First-principles data

When CuSCN (Pbca) is measured, the volume is 16.53 Å³/atom (diffraction). We ran DFT-PBEsol on CuSCN in Pbca and found that its volume is 15.8 Å³/atom.
In the lab, Mn2SiO4 (Pnma) shows a volume of 11.62 Å³/atom (diffraction). When Mn2SiO4 in Pnma is calculated with r2SCAN+rVV10, the volume is 11.4 Å³/atom.
Experiment gives YTiO3 (Pnma) a volume of 11.47 Å³/atom (127 K, diffraction). When perovskite YTiO₃ is calculated with r2SCAN+D4, the volume is 11.4 Å³/atom.
Experimentally, Cr7C3 (Pnma) has a volume of 9.63 Å³/atom (diffraction). When orthorhombic Cr₇C₃ is calculated with DFT-PBE, the volume is 9.4 Å³/atom.
In experiments on MgIn2S4 (Fd-3m), the volume is 21.80 Å³/atom (diffraction). When inverse spinel MgIn₂S₄ in Imma is calculated with B3LYP, the volume is 23.0 Å³/atom.
We ran DFT-r2SCAN on ScAg₂ in I4/mmm and found that its volume is 18.6 Å³/atom.
Experiment gives Cr2O3 (R-3c) a volume of 9.65 Å³/atom (diffraction). When Cr2O3 in R-3c is calculated with DFT-PBE, the volume is 9.7 Å³/atom.
As measured, YNiSi3 (Amm2) has a volume of 16.59 Å³/atom (diffraction). When YNiSi3 in Cmmm is calculated with r2SCANh, the volume is 16.1 Å³/atom.
When CuCd(SeO3)2 (P21/c) is measured, the volume is 14.13 Å³/atom (293 K, diffraction). We ran PBE+D3 on CuCd(SeO₃)₂ in P2₁/c and found that its volume is 14.4 Å³/atom.
In experiments on BaMnF4 (Cmc21), the volume is 16.13 Å³/atom (296 K, diffraction). We ran r2SCANh on BaMnF₄ in Cmc2₁ and found that its volume is 15.8 Å³/atom.
As measured, FeBO3 (R-3c) has a volume of 8.95 Å³/atom (diffraction). We ran DFT-PBEsol on calcite-type FeBO3 in R-3c and found that its volume is 8.8 Å³/atom.
We ran BEEF-vdW on B1 BaO and found that its volume is 22.0 Å³/atom.
Measurements on Ba2YInSe5 (Cmc21) find a volume of 29.37 Å³/atom (153 K, diffraction). When Ba2YInSe5 in Cmc21 is calculated with rVV10, the volume is 30.7 Å³/atom.
As measured, Ag2Mo2O7 (P-1) has a volume of 13.36 Å³/atom (diffraction). When triclinic Ag₂Mo₂O₇ is calculated with PBE0 (remark: it relaxed far from the starting structure), the volume is 14.3 Å³/atom.
We ran BEEF-vdW on NbCo₃ in P6₃mc and found that its volume is 12.6 Å³/atom.
Experimentally, Sn4As3 (R-3m) has a volume of 24.76 Å³/atom (diffraction). When Sn4As3 in R-3m is calculated with HSE06+D3, the volume is 24.0 Å³/atom.
In the lab, MgTa2O6 (P42/mnm) shows a volume of 11.38 Å³/atom (diffraction). When MgTa2O6 in P42/mnm is calculated with r2SCAN0, the volume is 11.2 Å³/atom.
Experimentally, ScRu (Pm-3m) has a volume of 16.43 Å³/atom (diffraction). We ran vdW-DF3-opt2 on B2 ScRu and found that its volume is 16.1 Å³/atom.
When Sr2SnS3F2 (Pnma) is measured, the volume is 20.79 Å³/atom (diffraction). We ran DFT-HSE06 on Sr2SnS3F2 in Pnma and found that its volume is 21.2 Å³/atom.
Measurements on AgGaSe2 (I-42d) find a volume of 24.42 Å³/atom (diffraction). We ran OFR2 on chalcopyrite AgGaSe2 in I-42d and found that its volume is 24.3 Å³/atom.
Experimentally, SbI3 (R-3) has a volume of 42.20 Å³/atom (diffraction). We ran vdW-DF2 on trigonal SbI₃ and found that its volume is 47.0 Å³/atom.
We ran optB88-vdW on 2H-MoSe₂ and found that its volume is 21.1 Å³/atom.
In experiments on ZrSiO4 (I41/amd), the volume is 10.99 Å³/atom (diffraction). We ran vdW-DF2 on zircon-type ZrSiO₄ and found that its volume is 11.6 Å³/atom.
We ran r2SCAN+D3 on CrP4 in C2/c and found that its volume is 15.2 Å³/atom.